DFT results

YCo4Sn2Ge4 (I-42m, no. 121) was studied in OFR2 (remark: doubtful: it includes the strain energy of another functional's geometry), where its enthalpy of formation equals -0.34 eV per atom.
Cobalt at the germanium position (6-fold site) in titanite-type CaGe2O5 (C2/c, no. 15) (1 in every 8 substituted) was studied in r²SCAN, where its length of lattice vector a equals 6.521 Å, its lattice parameter b equals 8.782 Å, its lattice parameter c equals 6.884 Å, its mean distance between the dopant and its 6 nearest neighbours equals 1.890 Å and its relative variation of the volume per atom equals -0.904 %.
Ir5Rh3 (P4/mmm) was studied in PET-MAD-S 1.6 (machine-learned potential), where its elastic modulus C44 equals 209.1 GPa and its ν (Hill average) equals 0.231.
the Ti3TaC2N2 (11-20) surface (R-3m, no. 166) (4.6 Å slab) was studied in r²SCAN, where its work function equals 3.69 eV.
A free-standing 2D crystal of sodium zirconium chloride (R-3, no. 148) (1L nanosheet) was studied in r2SCAN+D3(BJ)-ATM, where its energy of cleavage equals 0.15 J/m^2.
Within LDA, the (001) surface of CdO (Fm-3m) (7.1 Å film) is found to have a mean density of states in a window of roughly ±0.2 eV centred on EF of 0.172 states/eV per atom.
Within r²SCAN, HgSnAs2 (I-42d, no. 122) is found to have a length of lattice vector a of 6.161 Å and a lattice parameter c of 12.03 Å.
Ba5Al5Si (P-6m2, no. 187) was studied in r2SCAN+SOC, where its mean density of states in a window of roughly ±0.4 eV centred on EF equals 0.439 states/eV per atom.
A neutral rhodium vacancy defect (site 3 of 3) in Ta2Rh5Ni (Pbam, no. 55) (supercell of 32 atoms) was studied in r²SCAN, where its mean density of states in a window of roughly ±0.4 eV centred on EF equals 0.631 states/eV per atom.
the FePd2Ni5 (100) surface (I4/mmm, no. 139) (9.1 Å slab) was studied in HSE12s (remark: doubtful: it includes the strain energy of another functional's geometry), where its surface formation energy equals 0.68 J/m^2.
Lead at the tin position (site 1 of 2) in La8Sn5P (I-4, no. 82) (1 in every 10 substituted) was studied in HSE06, where its energy of substitution equals 0.24 eV.
the Cs5AuAs2 (11-20) surface (R-3m, no. 166) (9.2 Å slab) was studied in HSE06, where its ionization potential (IP) equals 2.16 eV.
LuTaN2O (Pmc21, no. 26) was studied in HSE06, where its calculated largest spacing between adjacent energy levels near the Fermi level equals 2.586 eV and its calculated energy gap between occupied and unoccupied states equals 2.586 eV.
Arsenic at the oxygen position (3-fold site) in M-yttrium tantalate (C2/c, no. 15) (1 in every 16 substituted) was studied in HSE06, where its calculated largest spacing between adjacent energy levels near the Fermi level equals 1.496 eV, its calculated energy gap between occupied and unoccupied states equals 1.496 eV and its cell spin magnetic moment equals 1 μB. Measurements on undoped YTaO4 (C2/c) find a band gap of 5.0 eV (transmittance).
Within PBEsol, GaAl3P2As2 (Cmm2, no. 35) is found to have a calculated largest spacing between adjacent energy levels near the Fermi level of 1.154 eV and a calculated energy gap between occupied and unoccupied states of 1.154 eV.
Within HSE06, Mg4Zn4TeSe7 (Pm, no. 6) is found to have an enthalpy of formation of -1.10 eV per atom.